Calculated properties

DFT-PBE gives Sc3V3N8 in P-6 a hole mass (harmonic mean over directions) of 1.270 m_e. PBE+D3(BJ) predicts that TiCl4 in P2/c has a density of 2.540 g/cm³, a mean distance to the nearest neighbour of 2.256 Å, a lattice constant a of 6.106 Å, a lattice constant b of 7.216 Å, a lattice constant c of 5.911 Å and a β of the conventional cell of 107.8 °. Experiment gives TiCl4 (phase not stated) a density of 2.06 g/cm³. revTPSS gives Hg2TeO3 in Pma2 a mean electron mass of 0.66 electron masses. PW91 gives low-cristobalite AlPO4 in C2221 (remark: doubtful: it includes the strain energy of another functional's geometry) an energy relative to the P3121 structure of 5.12 meV/atom. MACE-MPA-0 (machine-learned potential) gives AgBi2CoY2 in R3m, no. 160 (-2% biaxial strain in the (0001) plane) a volume of 24 Å³ per atom. SevenNet-l3i5 (machine-learned potential) predicts that Br3NY2 in Ibam, no. 72 (at 1.5 GPa) has a volume of 24 Å³ per atom. DFT-PBEsol gives Al6Nb4Si3Zn3 in Pmm2, no. 25 (+1% biaxial strain in the (010) plane) a volume of 15 Å³ per atom. revPBE predicts that AlAuFeMn in F-43m, no. 216 has a mean Fermi velocity of 4.895 10⁵ m/s and a largest spin moment on one atom of 3.115 μB. DFT-PBEsol predicts that Ag2AlCu in Pmm2, no. 25 has a density of states within about 0.2 eV of the Fermi level of 0.315 states/eV per atom. rSCAN gives InAlPAs in P3m1 a computed band gap of 1.1 eV. PBEsol+SOC gives RuNiAl2 in P4/mmm (-0.8% biaxial strain in the (001) plane) a density of states within about 0.2 eV of the Fermi level of 0.356 states/eV per atom and a mean Fermi velocity of 5.232 10⁵ m/s. WC gives potassium trisulfide (K2S3) in Cmc21, no. 36 a volume of 26 Å³ per atom. As measured, it has a volume of 27.08 Å³/atom (diffraction). DFT (LDA) gives carbon (C) in R-3m, no. 166 (-2% biaxial strain in the (0001) plane) (remark: without LO-TO splitting) a top optical phonon of 1730 cm⁻¹. Experimentally, unstrained C (diamond, Fd-3m) has a highest zone-centre phonon of 1332 cm⁻¹ (single crystal, Raman). revPBE predicts that C2CrTa in P4/mmm, no. 123 has an elastic constant C12 of 167.9 GPa, an elastic constant C13 of 97.57 GPa, an elastic constant C33 of 597.6 GPa, an elastic constant C44 of 143.7 GPa and a largest spin moment on one atom of 2.045 μB. DFT-PBE gives Al4CoMnNi4 in P4mm, no. 99 (+3% biaxial strain in the (001) plane, other dimensions held) a net moment of 0.5 μB per atom. DFT (r2SCAN) predicts that Ge2HfSi2Ti in C2, no. 5 (+1.6% uniaxial strain along [001], other dimensions held) has a mean distance to the nearest neighbour of 2.647 Å, a shortest distance from Ti to its first shell of neighbours of 2.662 Å and a longest distance from Ti to its first shell of neighbours of 3.370 Å.